| formula | space group | system | functional | remark | result | observed |
|---|---|---|---|---|---|---|
| ScZrGe | Pnma | - | r2SCAN | - | largest atomic moment 0.56 μB; magnetisation 0.31 T; size of the spin polarisation at Fermi level 6 %; lead of parallel spins over the best other order 10 meV per magnetic atom | - |
| I1 O1 Tm1 | P4/nmm | - | HSE06 | 4f levels left out | calculated band gap 4.31 eV | - |
| F6 Li1 Lu1 Pb1 | P-6 | - | PBE0 | - | calculated band gap 6.29 eV | - |
| TiVF6 | P-31c | - | PBE | - | energy of formation -3.12 eV/atom | - |
| Cu1 Mn2 | I4/mmm | - | r2SCAN | - | density 7.18 g/cm³; cohesive energy 3.57 eV/atom; states at Fermi level 0.256 per eV per atom | - |
| Be7 Mn5 | P-3m1 | - | r2SCAN | - | volume 9.9 Å³/atom | - |
| Co1 I4 Tl2 | P21 | - | r2SCAN+U | - | energy of formation -0.58 eV/atom | - |
| Mg2 N4 Os1 | I-42d | - | r2SCAN | - | density 5.10 g/cm³; energy above competing phases 162 meV/atom; cohesive energy 4.67 eV/atom | - |
| K6AsI3 | P-31c | - | PBE | - | volume 52.4 Å³/atom | - |
| Al2 Cr1 Fe1 | Fm-3m | - | r2SCAN | - | net moment 0.82 μB/atom | - |
| Mn2 O5 S1 | I41/amd | - | a learned potential, on a structure that the potential relaxed and DFT didn't | - | volume by a learned potential, on a structure that it relaxed and DFT didn't 12.16 Å³ per atom; formation energy by a learned potential, on a structure that it relaxed and DFT didn't -1.888 eV per atom; energy above rivals by a learned potential, on a structure that it relaxed and DFT didn't 51 meV per atom | - |
| F4 Ni1 Pd1 | I-4m2 | - | r2SCAN+U fit to orders | - | mean-field Néel temperature by the fit to orders 517 K | - |
| SmPtSb | P63mc | - | r2SCAN | 4f levels left out | calculated band gap 0.00 eV | - |
| hexagonal Rb2GeF6 | P63mc | - | DD-r2SCANH with spin-orbit coupling | - | calculated band gap 12.85 eV | - |
| Al5 Pd2 Pt8 Sc5 | I4/m | - | PBE | - | bulk modulus 142 GPa | - |
| B2 Li1 O4 Rb1 | P21 | - | r2SCAN | - | net moment 0.00 μB/atom | - |
| Fe1 O6 Pd1 Pt2 | Cmmm | - | r2SCAN+U | - | volume 11.2 Å³/atom | - |
| Li2BeS2 | Fdd2 | - | r2SCANh | - | energy of formation -1.32 eV/atom | - |
| Cs2 P2 Si1 | Ibam | - | r2SCAN+rVV10 | - | net moment 0.00 μB/atom | - |
| Li1 Mn2 Sb4 Sr2 | P4mm | - | r2SCAN | - | largest atomic moment 4.16 μB; magnetisation 0.00 T; size of the spin polarisation at Fermi level 0.0 %; lead of parallel spins over the best other order -221 meV per magnetic atom | - |
| ilmenite-type NaBiO3 | - | - | r2SCAN | - | energy to give off O2 0.46 eV per molecule; mass that the first step gives off as O2 2.9 % | - |
| LiErS2 | P63mc | - | rev-vdW-DF2 | - | volume 19.7 Å³/atom | - |
| La3 O3 Sb1 | C2/m | - | r2SCANh | - | calculated band gap 1.44 eV | - |
| B2 Cr3 Fe1 | Fdd2 | spin polarisation off | PBE | - | density 7.06 g/cm³; cohesive energy 5.33 eV/atom; states at Fermi level 0.87 per eV per atom | - |
| K2ZnPb | Cmcm | - | r2SCAN+rVV10 | - | energy of formation -0.19 eV/atom | - |
| YbTaO4 | P2/c | - | r2SCAN | the magnetic order is undecided | net moment 0.17 μB/atom | saturation moment per atom 0.249 μB (M' monoclinic, powder, isothermal magnetization up to 14 T) |
| Ga1 Ru1 U1 | P-62m | - | r2SCAN | - | energy given off in reacting with ice 3.09 eV per molecule | - |
| Cd1 Cs2 Te4 | I-42d | - | r2SCAN+rVV10 | - | net moment 0.00 μB/atom | - |
| NiO2 | P42/mnm | no spin | r2SCAN+rVV10 | - | density 5.84 g/cm³; cohesive energy 4.36 eV/atom; states at Fermi level 0.842 per eV per atom | - |
| Ni17 Y2 | R-3m | - | r2SCAN | - | largest atomic moment 0.64 μB; magnetisation 0.45 T; size of the spin polarisation at Fermi level 71 %; lead of parallel spins over the best other order 35 meV per magnetic atom | Ni17 Y2 (P63/mmc): saturation moment per atom 0.259 μB |
| K1 O1 Rb1 | R-3m | - | rev-vdW-DF2 | - | energy of formation -1.10 eV/atom | - |
| GeAsTe | R3m | - | r2SCAN+D4 | - | density 5.68 g/cm³; states at Fermi level 0.12 per eV per atom | - |